KTlO (C2/m): theory against experiment

Volume. Calculations give 23.78 Å³/atom with N12, 23.46 Å³/atom with DFT-r2SCAN, 23.95 Å³/atom with DFT-HSE06, 26.14 Å³/atom with vdW-DF2, 25.74 Å³/atom with vdW-DF, 24.92 Å³/atom with PET-OMat-S (machine-learned potential), 24.36 Å³/atom with MACE-MPA-0 (machine-learned potential), 23.13 Å³/atom with vdW-DF3-opt2, 23.32 Å³/atom with WC, 22.7 Å³/atom with r2SCAN+rVV10, 22.98 Å³/atom with DFT-PBEsol, 24.81 Å³/atom with DFT-PBE, 23.18 Å³/atom with optB86b-vdW and 23.4 Å³/atom with rev-vdW-DF2. Measurements give 23.41 Å³/atom (diffraction).